Volume: calculated and measured

C5H7N3O4 (P-1). Calculations give 9.25 Å³/atom with r2SCAN+rVV10. Experiment gives 9.92 Å³/atom (173 K, diffraction).

pyrochlore Ca2Sb2O7. Calculations give 12.54 Å³/atom with HSE06, 12.58 Å³/atom with r2SCAN and 12.48 Å³/atom with r2SCAN+rVV10. Measurements give 12.27 Å³/atom (diffraction).

Na3BO3 (P21/c). Calculations give 11.88 Å³/atom with a learned potential, on a structure that the potential relaxed and DFT didn't, by a learned potential, on a structure that it relaxed and DFT didn't. Measurements give 12.18 Å³/atom (diffraction).

C4H7LiO6 (P21/c). Calculations give 8.63 Å³/atom with r2SCAN+rVV10. Measurements give 9.02 Å³/atom (25 K, diffraction) and 9.05 Å³/atom (100 K, diffraction).